Mg3Y2Zr (P4/mmm) by PET-OMAD-S (machine-learned potential) => shear modulus (Hill average) 24.24 GPa, Young's modulus (Hill average) 62.05 GPa, elastic constant C11 58.46 GPa, elastic constant C12 40.51 GPa, elastic constant C13 41.62 GPa, elastic constant C33 58.69 GPa
Pd2Cd3 (P-3m1) by r2SCAN => volume 20 Å³ per atom
SnNi3Ge2 (P6/mmm) by HSE06 (remark: without LO-TO splitting) => top optical phonon 299 cm⁻¹
NiTi3 (P4/mmm), with the lattice vectors of Zr3Ni by PBEsol => mean distance to the nearest neighbour 2.849 Å, mean distance from the Ti site to its first shell of neighbours 3.060 Å
Ag4In3Sn (P-6m2) by r2SCAN (remark: doubtful) => density of states within about 0.2 eV of the Fermi level 0.426 states/eV per atom
SeTe2Zn3 (P3m1) by PET-OMat-S (machine-learned potential) => elastic constant C44 19.08 GPa, Poisson's ratio (Hill average) 0.289, longitudinal speed of sound in a polycrystal 3.729 km/s, transverse speed of sound in a polycrystal 2.032 km/s, elastic Debye temperature 223.3 K
ordered Mg0.5Zn0.5Y (P4/mmm) by HSE06 => elastic Debye temperature 256.2 K
VSTe (R-3m) by HSE06+D3(BJ) => energy of formation -0.9 eV per atom
Y2AlGaN4 (C2/m) by PBEsol => lowest optical phonon at the zone centre (negative if imaginary) 105.7 cm⁻¹, mean electronic relative permittivity 8.546, long-wavelength refractive index (mean over directions) 2.923
Ag4O4PbSr (C2) by r2SCAN => bulk modulus 43 GPa
silver chloride (P63mc) by AM05 => calculated band gap 1.2 eV [measured: AgCl (rock-salt, Fm-3m): band gap = 3.2 eV (300 K, indirect)]
GaAl4N2P3 (I-4m2) by HISS+SOC => volume 16 Å³ per atom
CrHf2Mn3 (R-3m), -1.5% strain applied along the [1-100] axis by PBEsol => lowest optical phonon at the zone centre (negative if imaginary) 143.0 cm⁻¹
AuCa2Sn (P4/mmm) by HISS => density of states within about 0.2 eV of the Fermi level 0.368 states/eV per atom
BCuRh2Sc (P4/mmm) by PBEsol => calculated band gap 0.0 eV
A15 V3Pt (Pm-3n), +1.5% uniaxial strain along [110], other dimensions held by HSE06 => calculated band gap 0.0 eV [measured: unstrained V3Pt (A15, Pm-3n): band gap = 0 eV (a metal, no gap)]
indium vanadate-III by PBEsol => bulk modulus 82 GPa [measured: bulk modulus = 69 GPa (powder, synchrotron X-ray diffraction in a diamond-anvil cell)]
ordered Zr0.5Ti0.5C (Pmmn) by PBEsol => density of states within about 0.2 eV of the Fermi level 0.152 states/eV per atom, shear modulus (Hill average) 168.8 GPa, Young's modulus (Hill average) 412.4 GPa, Poisson's ratio (Hill average) 0.221, longitudinal speed of sound in a polycrystal 8.896 km/s, transverse speed of sound in a polycrystal 5.321 km/s
Ir2In2B (Immm), at 4.5 GPa by r2SCAN (remark: without LO-TO splitting) => top optical phonon 634 cm⁻¹
Sr4PbTe4Se (Cm) by HSE06 => calculated band gap 2.4 eV
N4RuTiW2 (Amm2) by r2SCAN => energy of formation -0.6 eV per atom
Ba (Im-3m) by PBEsol => volume 58 Å³ per atom [measured: volume = 62.50 Å³/atom (5 K, diffraction)]
hafnium indium carbide MAX phase, under 8 GPa pressure by HSE06 => density of states within about 0.2 eV of the Fermi level 0.197 states/eV per atom
BaCaIn2O2Sr4 (I4/mmm), under +2.25% shear between [001] and [100] by PBEsol => density of states within about 0.2 eV of the Fermi level 0.804 states/eV per atom, energy relative to the unstrained cell 1.473 meV/atom, shear stress 0.769 GPa
Sc2TiPtN (P4/mmm) by PET-OMat-S (machine-learned potential) (remark: without LO-TO splitting) => top optical phonon 575 cm⁻¹
C2Si2V3W (P3m1), with the lattice vectors of V3WAl2C2 by AM05+SOC => density of states within about 0.2 eV of the Fermi level 0.818 states/eV per atom
strontium hexafluorosilicate (Fm-3m) by PBEsol+D3 => energy of formation -3.5 eV per atom
Ag2Ga2S3Te (C2), +3% (001) biaxial strain by LDA => volume 23 Å³ per atom
Ti3C2Ga (P63/mmc) by HSE06 => density of states within about 0.4 eV of the Fermi level 0.227 states/eV per atom
Cu2PbY (Fm-3m) by PET-OMAD-S (machine-learned potential) (remark: without LO-TO splitting) => top optical phonon 167 cm⁻¹
Ca2O7Zn5 (R3m) by PBEsol => calculated smallest direct gap 0.897 eV
chalcopyrite cadmium silicon arsenide, -1% (100) biaxial strain by HISS => lowest optical phonon at the zone centre (negative if imaginary) 57.40 cm⁻¹